α-BeH$_{2}$ | r2SCAN+D4 | lattice constant a: 4.059 Å | lattice parameter b: 8.899 Å | lattice parameter c: 7.600 Å; vs measured: a = 4.16, b = 9.082, c = 7.707 Å (diffraction, on the paper's own axes)
perovskite KCuF$_{3}$ (space group I4/mcm, no. 140) | vdW-DF3-opt2 | lattice constant a: 5.801 Å | lattice parameter c: 7.883 Å; vs measured: a = 5.855, c = 7.85 Å (tetragonal distorted perovskite, 298 K, larger tetragonal cell, X-ray powder diffraction)